Computed values

formula  symmetry  method  remark  formation energy [eV per atom]  measured
In5GaN6  P3m1  DFT (LDA)  doubtful: it includes the strain energy of another functional's geometry  -0.26  -
W2P3  P-6m2  rev-vdW-DF2  -  -0.38  -
HgGeF6  R-3  DFT-PBEsol  -  -2.07  -
ordered PdSi0.75Ge0.25  Pm  DFT-r2SCAN  -  -0.49  -
Ca2NH  R-3m  DFT-r2SCAN  -  -0.95  -
Rh3Cd2Sb (rhodium cadmium antimonide)  P-3m1  DFT-PBEsol  -  -0.26  -
LaPd5P (lanthanum palladium phosphide)  P4/mmm  DFT-HSE06  -  -0.85  -
intermetallic TaRuNiAl  F-43m  DFT-HSE06  -  -0.57  -
Cs3InCl6  R-3  DFT-r2SCAN  -  -1.98  -
CsK2Br3 (cesium potassium bromide)  P-3m1  DFT (LDA)  doubtful: it includes the strain energy of another functional's geometry  -1.97  -
SrPbMgO2ICl  Cm  DFT-r2SCAN  -  -2.16  -
NaB2NbO6  R-3  DFT-r2SCAN  -  -2.65  -
K3RbAu2P2  Pm  DFT-PBEsol  -  -0.46  -
AgAuZnGeTe4  I-4  DFT-r2SCAN  -  -0.19  -
caesium triiodide (CsI3)  R-3m  DFT (LDA)  -  -1.34  CsI3 (Pnma): formation enthalpy -361.9 kJ/mol (298.15 K, National Bureau of Standards evaluation of measurements)
titanium orthosilicate (TiSiO4)  F-43m  DFT-r2SCAN  -  -3.13  -